DFT-r2SCAN predicts that a (100) slab of monoclinic Al<sub>2</sub>Se<sub>3</sub> [Cc, #9] (remark: perhaps lowered by a distortion) has a surface energy per unit area of 0.51 J m⁻².
derived from the RPA on the volume (on r2SCAN's orbitals) gives orthorhombic Th<sub>4</sub>BS<sub>3</sub> [Cmmm, #65] a RPA partial density of Th of 8.36 g/cm3.
DFT-r2SCAN predicts that weberite-type Na<sub>2</sub>Te<sub>2</sub>O<sub>7</sub> has an E<sub>form</sub> of -1.38 eV/atom.
DFT-r2SCAN gives a (011) slab of orthorhombic Sn<sub>6</sub>CuLa<sub>2</sub> [Amm2, #38] a surface energy per unit area of 0.74 J m⁻².
DFT-r2SCAN predicts that orthorhombic AlAu<sub>2</sub>Pr [Pnma, #62] has a modulus of elasticity in shear of 29 GPa and a Young's modulus E of 78 GPa.
DFT-r2SCAN gives monoclinic Mn<sub>5</sub>C<sub>2</sub> [C2/c, #15] an E<sub>form</sub> of 0.00 eV/atom.
DFT-r2SCAN predicts that a (131) slab of orthorhombic Al<sub>2</sub>Ru<sub>3</sub>Si [Cmmm, #65] has a surface energy per unit area of 2.37 J m⁻².
derived from r2SCAN and from diffusion Monte Carlo on cohesion (with LDA's fixed nodes) predicts that orthorhombic MgB<sub>12</sub>C<sub>2</sub> has an E<sub>coh</sub>/V (DMC) of 0.847 eV/Å³.
r2SCAN+DMFT at 600 K with a fixed double counting predicts that rhombohedral AlCo<sub>2</sub>Fe<sub>2</sub> [R-3m, #166] has a magnetic-ion PDOS normalized to the total DOS at the poorer DMFT gap edge (0 when the gap is absent or determined by a wide band) of 0.00 %.
r2SCAN+rVV10 predicts that CuZn2GaTe4 [I-42m] has a total magnetic moment per atom of 0.00 μ_B/atom.
r2SCAN+U predicts that orthorhombic CrCuO<sub>4</sub> [Cmcm, #63] has an E<sub>form</sub> of -1.36 eV/atom.
DFT-r2SCAN gives cubic Cu<sub>5</sub>Pd<sub>3</sub> [Im-3m, #229] (remark: the crystal is unstable) a negative of the reaction energy (−ΔE<sub>r</sub>) with solid S of 0.82 eV per S atom.
DFT-r2SCAN gives monoclinic Ga<sub>4</sub>Sc<sub>2</sub>Ba<sub>6</sub>O<sub>15</sub> [P2/c, #13] a cell volume per atom of 15.4 Å³/atom.
r2SCAN+U gives ZnNi3B4O10 [P1] a crystallographic density D<sub>x</sub> of 4.35 g/cm3 and an energy relative to the most stable decomposition products of 19 meV/atom.
In experiments on SiS2 (Ibam), the cohesive energy is 4.21 eV per atom (heats of formation). In experiments on SiS2 (orthorhombic, Ibam), the density is 2.02 g/cm³. DFT-r2SCAN gives tetragonal SiS2 [I-42d] a crystallographic density D<sub>x</sub> of 2.28 g/cm3, an energy relative to the most stable decomposition products of 22 meV/atom and a cohesive energy of the solid of 4.26 eV/atom.
Measurements on UFeO4 (Pbcn) find a volume of 12.42 Å³/atom (diffraction). DFT-r2SCAN gives orthorhombic UFeO<sub>4</sub> [Pbcn, #60] a cell volume per atom of 12.5 Å³/atom.
the RPA on formation and cohesion (on r2SCAN's orbitals) predicts that monoclinic TeSe<sub>2</sub> [C2, #5] has a cohesive energy E<sub>coh</sub> from ACFDT-RPA of 2.33 eV/atom and a RPA-calculated E<sub>form</sub> of -0.01 eV/atom.
r2SCAN+rVV10 gives orthorhombic SbAsF<sub>6</sub>OHCl<sub>3</sub> [Pnma, #62] an E<sub>form</sub> of -1.73 eV/atom.
DFT-r2SCAN predicts that orthorhombic TaTi<sub>3</sub>N<sub>2</sub> [Cmcm, #63] has a cell volume per atom of 12.6 Å³/atom.
DFT-r2SCAN predicts that tetragonal Ni<sub>4</sub>CaAs<sub>3</sub> [P4/mmm, #123] has a cell volume per atom of 15.1 Å³/atom.
DFT-r2SCAN gives DyThNi4 [Pmmm] a K<sub>0</sub> of 118 GPa.
r2SCAN+rVV10 predicts that a (100) slab of monoclinic SnAsSe [C2/m, #12] has a surface energy per unit area of 0.20 J m⁻².
DFT-r2SCAN predicts that a (111) slab of tetragonal In<sub>3</sub>Ru [P4<sub>2</sub>/mnm, #136] has an E<sub>vac</sub> − E<sub>F</sub> of 4.06 eV.
DFT-r2SCAN gives Nb4N5 [I4/m] an E<sub>form</sub> of -1.23 eV/atom.
DFT-HSE06 gives tetragonal AlLaCaO<sub>4</sub> [I4mm, #107] a B (HSE06) of 169 GPa, an elastic shear modulus μ at the HSE06 level of 92 GPa and a HSE06 Young's modulus of 234 GPa.
DFT-r2SCAN predicts that a (130) slab of C49-TiSi<sub>2</sub> has a surface energy per unit area of 1.73 J m⁻².
r2SCAN+rVV10 gives pyroxene-type GaBiO<sub>3</sub> a K<sub>0</sub> of 99 GPa.
DFT-r2SCAN gives K₂ZnH₄ [Pnma] a crystallographic density D<sub>x</sub> of 2.16 g/cm3, an energy relative to the most stable decomposition products of -51 meV/atom and a cohesive energy of the solid of 2.11 eV/atom.
DFT-r2SCAN gives tetragonal VH<sub>2</sub> [I4/mmm, #139] a K<sub>0</sub> of 124 GPa.
DFT-r2SCAN gives hexagonal AuCaP [P6<sub>3</sub>/mmc, #194] a K<sub>0</sub> of 78 GPa.
DFT-r2SCAN predicts that a (100) slab of orthorhombic Er<sub>2</sub>SrS<sub>4</sub> [Pnma, #62] has a surface energy per unit area of 0.65 J m⁻².
derived from diffusion Monte Carlo on cohesion (with LDA's fixed nodes) and from the RPA on formation and cohesion (on r2SCAN's orbitals) predicts that NaB3H8 [Pmn21] has a RPA underestimate of E<sub>coh</sub> of 0.17 eV/atom.